Calculated properties

Mo$_2$S$_3$Se (Pmc2$_1$, orthorhombic) by GFN1-xTB (tight binding) (remark: doubtful: it relaxed to a cell whose proportions differ from the given one's by over 8%) => average volume per atom 18.4 Å3/atom
Na2NbSbO6 (R-3), R-3 order with 0% unlike pairs by MACE-MPA-0 (machine-learned potential) => average volume per atom 13.5 Å3/atom
half-Heusler TiPtSn (F-43m) by r2SCAN meta-GGA => average volume per atom 19.8 Å3/atom [observed: volume = 19.48 Å³/atom (diffraction)]
Mg$_3$O$_4$Zn (Cmmm, orthorhombic), uniaxial strain ε = -2.4% along [010] by rigid-ion Morse (force field) => average volume per atom 9.3 Å3/atom
NiO$_2$Sr (Cmcm, orthorhombic), ↑↓↑↓ spin stacking of (001) planes by DFT (PBEsol) => average volume per atom 13.7 Å3/atom [observed: NiO2Sr (Cmcm): volume = 14.34 Å³/atom (diffraction)]
HfZrTi2O8 (I-4), -1.2% biaxial strain in the (001) plane by DFT (PBE) => average volume per atom 10.8 Å3/atom
GaAl3Sb4 (P-4m2) by PET-MAD-S 1.6 (machine-learned potential) => average volume per atom 29.4 Å3/atom
HfS$_5$W (I4mm, tetragonal) by DFT (PBE) => average volume per atom 35.0 Å3/atom